{"compound": "CdCoS₂", "space_group": "No. 115", "method": "rVV10", "remark": "not the ground state", "net magnetization [Bohr magnetons per atom]": 0.75}
{"compound": "gupeiite (Fe₃Si)", "system": "-1.6% uniaxial strain along [001]", "method": "HISS", "net magnetization [Bohr magnetons per atom]": 2.09, "measured": "unstrained Fe3Si (Fm-3m): saturation moment per atom 1.2 μB (saturation magnetization)"}
{"compound": "Mg₂CoPtCu₄", "space_group": "No. 139", "method": "MS2", "remark": "not the ground state", "net magnetization [Bohr magnetons per atom]": 0.21}
{"compound": "FeRh2In", "space_group": "P4/mmm", "method": "AM05", "net magnetization [Bohr magnetons per atom]": 1.07}
{"compound": "Ca₅VO₆", "space_group": "No. 12", "system": "+2% uniaxial strain along [010], other dimensions held", "method": "r²SCANh", "remark": "not the ground state", "net magnetization [Bohr magnetons per atom]": 0.25}
{"compound": "KGdPo₂", "space_group": "No. 194", "method": "PBEsol", "net magnetization [Bohr magnetons per atom]": 1.75}
{"compound": "Mg₃Ti₄Al", "space_group": "No. 123", "system": "on the lattice of Mg3Sc4Al", "method": "r2SCAN", "net magnetization [Bohr magnetons per atom]": 0.63}
{"compound": "MnRh2Al3", "space_group": "P4/mmm", "system": "+1.5% biaxial strain in the (001) plane", "method": "HISS", "net magnetization [Bohr magnetons per atom]": 0.54}
{"compound": "VPb₂Br₆", "space_group": "No. 12", "system": "on the lattice of VPb2I6", "method": "r²SCAN+rVV10", "net magnetization [Bohr magnetons per atom]": 0.33}
{"compound": "ZrVSe₃Te", "space_group": "No. 156", "method": "HSE12", "net magnetization [Bohr magnetons per atom]": 0.22}
{"compound": "CrAlCl₆", "space_group": "No. 148", "method": "PBEsol", "net magnetization [Bohr magnetons per atom]": 0.38}
{"compound": "Au₃CoNi₂O₆", "space_group": "No. 12", "method": "PBEsol", "remark": "not the ground state", "net magnetization [Bohr magnetons per atom]": 0.15}
{"compound": "BaMnO2", "space_group": "Cmcm", "method": "HSE06", "net magnetization [Bohr magnetons per atom]": 0.97}
{"compound": "CrIn₂SbO₈", "space_group": "No. 65", "system": "on the lattice of MoIn2SbO8", "method": "r2SCAN", "net magnetization [Bohr magnetons per atom]": 0.08}
{"compound": "Rh₇Co", "space_group": "No. 225", "method": "optB86b-vdW", "remark": "not the ground state", "net magnetization [Bohr magnetons per atom]": 0.39}
{"compound": "CuFeI₄", "space_group": "No. 82", "method": "B1WC", "remark": "not the ground state", "net magnetization [Bohr magnetons per atom]": 0.83}
{"compound": "θ-MnN", "space_group": "I4/mmm", "method": "optPBE-vdW", "net magnetization [Bohr magnetons per atom]": 0.00}
{"compound": "Cs₂CoClF₅", "space_group": "No. 107", "method": "PBEsol", "net magnetization [Bohr magnetons per atom]": 0.11}
{"compound": "CoNiAgIr", "space_group": "No. 25", "system": "-0.5% uniaxial strain along [010]", "method": "vdW-DF-cx", "net magnetization [Bohr magnetons per atom]": 0.67}
{"compound": "TaTiCN", "space_group": "No. 187", "method": "MS1", "net magnetization [Bohr magnetons per atom]": 0.13}
{"compound": "barium monoferrite (BaFe₂S₄)", "method": "HSE06", "net magnetization [Bohr magnetons per atom]": 0.00}
{"compound": "Ca₂PtFeN", "space_group": "No. 123", "method": "HSE06", "net magnetization [Bohr magnetons per atom]": 0.61}
{"compound": "Gd₂AsN", "space_group": "No. 123", "method": "TASK", "net magnetization [Bohr magnetons per atom]": 3.50}
{"compound": "Rb₂MnCl₅Br", "space_group": "No. 107", "method": "HSE06", "net magnetization [Bohr magnetons per atom]": 0.33}